Calculated properties

We ran PET-OMAD-S (machine-learned potential) on Au2 In1 [Cmc21] and found that its E_form is -0.15 eV/atom.

We ran r2SCAN meta-GGA on Al4 Ca1 Mg1 [F-43m] and found that its a is 7.815 Å.

When SbN2Te2 [P-1] is calculated with DFT-LDA, the average DOS within approximately ±0.4 eV of the Fermi level is 0.410 states/eV per atom.

When a substitutional Pt impurity at the Ta site in wolframite InTaO4 [P2/c] (12.5% Pt doping) is calculated with r2SCAN meta-GGA, the net μ_spin per cell is 1 μB and the maximum site-projected spin moment is 0.326 μB.

When a (10-10)-oriented surface of Bi2 Ni1 Pt1 [P-3m1] (11.1 Å slab) is calculated with HSE06 hybrid DFT, the average DOS within approximately ±0.2 eV of the Fermi level is 0.420 states/eV per atom.

We ran r2SCAN meta-GGA on the neutral C interstitial in Sc1 Y2 Zn1 [P4mm] (32-atom simulation cell) and found that its average DOS within approximately ±0.4 eV of the Fermi level is 1.107 states/eV per atom.

We ran GGA-PBEsol on B2 Hf1 [P-3m1] and found that its average DOS within approximately ±0.4 eV of the Fermi level is 0.091 states/eV per atom.

We ran mBEEF on ordered Mg0.5Hg0.5S [Cm] and found that its E_form is -0.89 eV/atom.

We ran HSE06 hybrid DFT on a substitutional Ca impurity at the Sc site in delafossite ScCuO2 [R-3m] (1 in every 7 substituted) and found that its computed max. energy gap near EF is 3.220 eV, its computed E_gap (HOMO-LUMO) is 0.000 eV, its net μ_spin per cell is 1 μB and its maximum site-projected spin moment is 0.187 μB. In experiments on undoped ScCuO2 (3-layer polytype, R-3m), the optical gap is 3.88 eV (powder, UV-vis absorption spectra).

When Co2 Fe2 Ni1 Pt1 [P-3m1] is calculated with HSEsol, the computed electronic band gap is 0.00 eV.

When a neutral Cu vacancy (site 2 of 3) in Na8Cu5O10 [Cm] (46-atom cell) is calculated with r2SCAN meta-GGA, the average outward breathing displacement of the defect's nearest neighbours is 0.208 Å and the maximum atomic displacement in the host lattice is 2.220 Å.

When a (110)-oriented surface of Al3 Ti2 [P4/m] (8.9 Å slab) is calculated with HSEsol, the average DOS within approximately ±0.2 eV of the Fermi level is 0.547 states/eV per atom.

We ran GGA-PBEsol on a sheet of HfCrS2Te2 [P2/m] (1 layer) and found that its magnetic moment is 0.42 μB/atom.

We ran HLE17 on a substitutional Cr impurity at the Al site (next to 8 Al and 4 Ti) in Al2 Ti1 [I41/amd] (1 in every 16 substituted) and found that its average DOS within approximately ±0.4 eV of the Fermi level is 0.551 states/eV per atom.

We ran GGA-PBEsol on a (110)-oriented surface of Mn1 Mo1 V2 [F-43m] (8.3 Å slab) and found that its average DOS within approximately ±0.2 eV of the Fermi level is 1.070 states/eV per atom.

We ran HSE06 hybrid DFT on a (11-20)-oriented surface of S1 Sb1 Sc2 [R3m] (3.7 Å slab) and found that its computed electronic band gap is 0.00 eV.

We ran r2SCAN meta-GGA on Mo8 Ti1 [I4/mmm] and found that its a is 9.453 Å and its c-axis lattice parameter is 3.149 Å.

We ran r2SCAN meta-GGA on a neutral missing Sn atom (4-fold site) in ordered BaMg2Sn1.5Ge0.5 [P-4m2] (30-atom simulation cell) and found that its average DOS within approximately ±0.4 eV of the Fermi level is 0.260 states/eV per atom.

We ran GGA-PBEsol on a neutral missing W atom (site 1 of 3) in Se2 W1 [P-6m2] (Se-rich limit, 36-atom supercell) (remark: doubtful: it includes the strain energy of another functional's geometry) and found that its energy of formation is 3.22 eV.

We ran GGA-PBEsol on a substitutional Cu impurity at the Ru site in Ga3 Ru1 Tb1 [Pm-3m] (1 in every 6 substituted) and found that its a is 6.328 Å, its average distance from the dopant site to its 8 nearest neighbors is 2.639 Å and its atomic volume change ΔΩ/Ω0 is 0.045 %.

We ran r2SCAN meta-GGA on a (110)-oriented surface of Hf1 O3 Pb1 [C2/m] (7.5 Å slab) and found that its electron affinity (EA) is 2.16 eV.

We ran r2SCAN+SOC on the (110) surface of Ca2YZn3 [P4/mmm] (10.1 Å film) and found that its average DOS within approximately ±0.2 eV of the Fermi level is 0.670 states/eV per atom.

When a (010) film of Sc3As2S (about 8 Å thick, with Al for the outermost Sc) is calculated with BEEF-vdW, the WF is 4.84 eV.

We ran HISS on the (100) surface of TiCu2 [Cmcm] (3.9 Å film) and found that its WF is 4.74 eV.

We ran HSE06 hybrid DFT on a (110)-oriented surface of Au1 La1 Sn1 [F-43m] (9.7 Å slab) and found that its computed Eg^dir is 0.418 eV.

We ran r2SCAN meta-GGA on Co1 Cu4 Ni3 [R3m] and found that its average DOS within approximately ±0.2 eV of the Fermi level is 0.707 states/eV per atom, its spin polarization near EF is -55.24 % and its maximum site-projected spin moment is 1.926 μB.

We ran GGA-PBEsol on a neutral Se antisite on the Sn site in Hf1 Se6 Sn2 [P-3m1] (36-atom cell, μi = μi(pure element)) (remark: doubtful: it includes the strain energy of another functional's geometry) and found that its energy of formation is 1.21 eV.

We ran AM05 on C1 Ga2 Ti6 [Fm-3m] and found that its average DOS within approximately ±0.2 eV of the Fermi level is 1.321 states/eV per atom, its spin polarization near EF is -16.54 % and its maximum site-projected spin moment is 0.247 μB.

We ran GGA-PBEsol on Bi substituting for Sn in SrAg2SnS3Se [P1] (1 in 4) and found that its substitution energy is 1.04 eV.

We ran r2SCAN meta-GGA on Ca4CoNi3O4 [Fmmm] (remark: doubtful: it includes the strain energy of another functional's geometry) and found that its E_form is -1.55 eV/atom.

We ran r2SCAN meta-GGA on Rh3Sn [Pm-3m] and found that its average DOS within approximately ±0.4 eV of the Fermi level is 0.984 states/eV per atom.

When a neutral missing W atom (site 1 of 2) in Mo4 Ta1 W3 [Pmmm] (32-atom cell, μi = μi(pure element)) is calculated with HSE06 hybrid DFT (remark: doubtful: it includes the strain energy of another functional's geometry), the energy of formation is 4.59 eV.